With hybrid DFT (HSE06), we obtain for AcLaTl2Te3Se [C2/m] (ε_biax = +0.5% in the (001) plane) a volume of 38.5 Å³ per atom.
With hybrid DFT (HSE06), we obtain for Nb10Mo [C2/m] (at a pressure of 4 GPa) a volume of 17.2 Å³ per atom.
Calculations on Sc3RhPd2Ga3 [P-62m] with DFT-PBEsol yield a volume of 16.5 Å³ per atom.
Calculations on In4Ga3AlAs8 [P-4m2] with DFT-PBEsol yield a volume of 25.4 Å³ per atom.
Calculations on Ba2Pd4Zn3Ga [P-4m2] with SevenNet-0 (machine-learned potential) yield a volume of 21.9 Å³ per atom.
With rev-vdW-DF2, we obtain for β-plumbous oxide [Pbcm] (ε_biax = +2.4% in the (100) plane) a volume of 20.3 Å³ per atom. Experiment gives unstrained PbO (Pbcm) a volume of 19.30 Å³/atom (diffraction).
Calculations on krypton [Fm-3m] with PET-MAD-S 1.6+D3(BJ) (machine-learned potential) yield a volume of 47.1 Å³ per atom.
With DFT (LDA), we obtain for Ti2MoPd [P4/mmm] a volume of 14.9 Å³ per atom.
With DFT-PBEsol, we obtain for calcium selenite [P2_1/c] (ε_biax = -1.5% in the (010) plane) a volume of 13.7 Å³ per atom.
Calculations on Pb2Sn2SeS3 [Cmmm] with DFT-PBEsol yield a volume of 25.4 Å³ per atom.
With rSCAN, we obtain for Hf3In2 [R-3m] (at 0.5 GPa) a volume of 21.5 Å³ per atom.
Calculations on UCo2Ni2Sn [Imm2] (ε_biax = +1.2% in the (100) plane) with PET-OMat-S (machine-learned potential) yield a volume of 14.4 Å³ per atom.
Calculations on Pb3CdS2Se2 [R-3m] with DFT-PBEsol yield a volume of 25.4 Å³ per atom.
Calculations on AlCoAg14 [Cmmm] with DFT-PBEsol yield a volume of 16.2 Å³ per atom.
Calculations on Fe8CoNi [P3m1] with EAM (force field) yield a volume of 11.7 Å³ per atom.
With DFT (r2SCAN), we obtain for CdHg2S2Se [Cmc2_1] a volume of 27.1 Å³ per atom.